First-principles data

According to optB88-vdW, TiSe5 (Cmcm, #63) (remark: doubtful: it includes the strain energy of another functional's geometry) has an E_form of -0.59 eV per atom.

According to PBEsol+SOC, AlIrCo (F-43m, #216) (UUD spin structure) has a net spin moment of 0.24 μB/atom.

According to r2SCAN+D4, Cs2UO2Cl4 (cesium uranyl chloride) (C2/m, #12) (+1.5% (001) biaxial strain) (remark: without LO-TO splitting) has an ω_max(Γ) of 911 cm⁻¹. As measured, unstrained Cs2UO2Cl4 (C2/m) has a highest zone-centre phonon of 922 cm⁻¹ (infrared spectroscopy).

According to MVS, NiPtCoSi3 (Pmm2, #25) (-3.6% strain along [100], no Poisson relaxation) has an average DOS within approximately ±0.2 eV of the Fermi level of 0.507 states/eV per atom.

According to vdW-DF-cx, CH3Cl3Sn (Pnma) (at 3 GPa) has an electron band mass of 0.70 m0.

According to DFT-PBEsol, Al4NPAs2 (P-4m2) has a C13 of 70.71 GPa, a C33 of 113.2 GPa, a C44 of 56.84 GPa, a median energy of optical excitations of 4.589 eV, an isotropic Poisson ratio (VRH) of 0.283 and a calculated Vickers hardness (empirical relation) of 7.119 GPa.

At the r2SCAN+D3(BJ) level, C10H10Cl2HgN6O2 (P-1, #2) shows a calculated energy gap of 2.64 eV.

According to HSEsol, MgZr2Pt9 (P4/mmm) has a calculated energy gap of 0.00 eV.

At the OFR2 level, Au2PtLu3 (P4/mmm, #123) (remark: doubtful: it includes the strain energy of another functional's geometry) shows an E_form of -1.00 eV per atom.

At the SevenNet-0 (machine-learned potential) level, Pt8Ir (I4/mmm, #139) shows a lowest Γ-point phonon frequency excluding acoustic modes (imaginary reported as negative) of 44.18 cm⁻¹.

According to HSE06+D3, TiSnPtS6 (R3) (+1% biaxial strain in the (0001) plane) has a strain perpendicular to the (0001) plane of -0.946 %.

According to hybrid DFT (HSE06), NiZrSi3 (Cmmm, #65) (under 3 GPa) has an average DOS within approximately ±0.2 eV of the Fermi level of 0.163 states/eV per atom.